Calculated properties

CS2 (P42/mnm), at 0.5 GPa
functional: r²SCAN+rVV10
remark: without LO-TO splitting
top optical phonon: 1537 cm⁻¹
experiment: CS2 (Cmce) at ambient pressure: highest zone-centre phonon 1530 cm⁻¹ (ATR infrared)